| Compound | Symmetry | Method | Result | experiment |
|---|---|---|---|---|
| ScZr2SnC | P4/mmm | r2SCAN | reflectivity at 450 nm 44 %; reflectivity at 550 nm 45 %; reflectivity at 633 nm 50 %; reflectivity at 650 nm 50 % | - |
| ScIrSb | Pnma, No. 62 | r2SCAN | mean Bader effective charge QB of Sc 1.62 e; mean Bader effective charge QB of Ir -1.67 e; mean Bader effective charge QB of Sb 0.05 e | - |
| Cs₂TaBr₅Cl | I4mm, No. 107 | HSE06 | calculated lowest direct bandgap 1.34 eV | - |
| Ca₃USc₂P₆ | C2/m, No. 12 | r2SCAN | electron effective mass m* 6.10 m0 | - |
| CuWO₄ | P2₁/c, No. 14 | HSE06 | calculated band gap 2.2 eV | CuWO4 (triclinic, wolframite-related, P-1): band gap 2.3 eV (300 K, optical absorption) |
| K₄PaNp₃S₈ | R3̄m, No. 166 | r²SCAN+rVV10 | average Bader volume of K 20.7 Å^3; average Bader volume of Pa 20.8 Å^3; average Bader volume of Np 21.5 Å^3; average Bader volume of S 32.0 Å^3 | - |
| AgBr3 | R-3m | r²SCAN+rVV10 | energy above hull (E_hull) 42 meV atom⁻¹; crystal binding energy relative to isolated atoms 2.09 eV per atom; crystal density 4.79 g/cm³ | - |
| MgCuSn₂P₄ | I4̄, No. 82 | r2SCAN | resistivity–mean free path product along the worst axis 25.1 ×10⁻¹⁶ Ω m² | - |
| C13H15BrNO5Re | P-1 | r²SCAN with spin–orbit coupling | VB spin splitting 0.00 meV; spin-splitting coefficient αVB 0.00 eV Å; energy separation of the spin-split conduction bands 0.00 meV; conduction-band spin-splitting constant α 0.00 eV Å | - |
| Fe5NiIr6 | Cmmm | r2SCAN | formation energy per atom -0.2 eV per atom | - |
| Ca₃Pt₄Si₄ | Immm, No. 71 | r2SCAN | number of electrons in occupied 5d states per Pt atom 9.1; occupied Pt 5d band center relative to the Fermi level -4.08 eV; number of electrons in occupied 3p states per Si atom 3.1; occupied Si 3p band center relative to the Fermi level -3.66 eV | - |
| Cs₂Yb₂BiAs | P4mm, No. 99 | r²SCAN+rVV10 shifted to the HSE06 gap | ordinary refractive index at 589 nm 3.15; c-axis refractive index at 589 nm 3.04 | - |
| Ba2LaSbO6 | R-3 | r2SCAN | La NQCC (absolute value) 18.7 MHz; La NQR frequency ν_NQR (highest line) 4.01 MHz; electric field gradient (EFG) Vzz at antimony nuclei 0.20 ×10²¹ V/m²; Sb quadrupolar asymmetry parameter ηQ 0.00; Sb NQCC (absolute value) 2.67 MHz; Sb NQR frequency ν_NQR (highest line) 0.802 MHz | - |
| NaH2PO4 | P21/c | r²SCAN shifted to the HSE06 gap | zero-frequency electronic refractive index 1.51; ε_inf 2.29; real part of the complex refractive index at 589 nm 1.52; long-wavelength birefringence 0.025; birefringence (λ = 589 nm) 0.025; Abbe no. 87 | refractive index 1.517 (at 589 nm, greatest principal value) |
| WFeNi₁₄ | P4/mmm, No. 123 | r2SCAN | density of states at the Fermi level 1.09 per eV per atom | - |
| Ba₂AgGe₃ | Fmmm, No. 69 | r2SCAN | ε′(633 nm) 6.8; Im(ε) at 633 nm 15 | - |